DFT results

Crystal, Space group, Method, Remark, Result, measured
Li2ReO3, R-3c, r²SCAN, -, formation energy -1.85 eV atom⁻¹, -
GeSb2Se4, R-3m, r²SCAN+rVV10, -, "lowest optic-mode frequency ω_opt,min 23 1/cm; frequency of the highest optical mode at the Γ point (LO–TO splitting included) 210 1/cm", -
sodium azide, I4/mcm, r²SCAN, -, volume 12.4 Å^3/atom, -
RbMnBi, P4/nmm, r²SCAN+rVV10, -, effective mass of electrons 0.15 m0, -
CdSc2S4, Fd-3m, HSE06, -, formation energy -1.78 eV atom⁻¹, -
Sc2Zr2OsPt3, Pn-3m, r²SCAN, -, solar-weighted absorptance of a planar surface 40 %; plasmonic FOM (−Re ε/Im ε) at 633 nm 0.10; R(633 nm) 49 %; luminous transmittance in daylight (10 nm film) 36 %; difference in %R between polarizations (λ = 633 nm) 0 points; second-highest principal plasma energy divided by the highest 1, -
Hf4PtAg, P4/mmm, r²SCAN, -, net magnetization 0.00 μ_B/atom, -
LiHg2S2I, Cmc2_1, HSE06, -, theoretical minimum direct energy gap 1.95 eV, -
Al2Ti3S6Cl6, P-31m, HSE06, -, theoretical energy gap 0.83 eV, -
Sn3SeS2, Ama2, r²SCAN, -, electronic contribution to the dielectric constant 12.37; min ω_opt(Γ) 45 1/cm; frequency of the highest optical mode at the Γ point (LO–TO splitting included) 281 1/cm, -
ordered Sr0.5Ca0.5Hg, Fm-3m, r²SCAN, -, mass per unit volume 7.59 g cm⁻³; formation energy ΔEcp relative to the most competing phases 14 meV/atom; cohesive energy 1.78 eV atom⁻¹; electronic density of states at the Fermi level N(EF) 0.60 per eV per atom, -
Sc3In3SnSe7, R3, HSE06, -, theoretical minimum direct energy gap 1.70 eV; theoretical Eg (with SOC) 1.36 eV, -
K3BF6, Fm-3m, r²SCAN, without LO-TO splitting, ω_max(Γ) 612 1/cm, -
RbBF4, F-43m, r²SCAN, -, formation energy -3.20 eV atom⁻¹, "RbBF4 (Pnma): formation enthalpy -1880 kJ/mol (298.15 K, National Bureau of Standards critical evaluation of thermochemical measurements)"
NbRuAs, P-62m, r²SCAN, -, volume 15.4 Å^3/atom, -
PaON, F-43m, r²SCAN, -, formation energy -3.01 eV atom⁻¹, -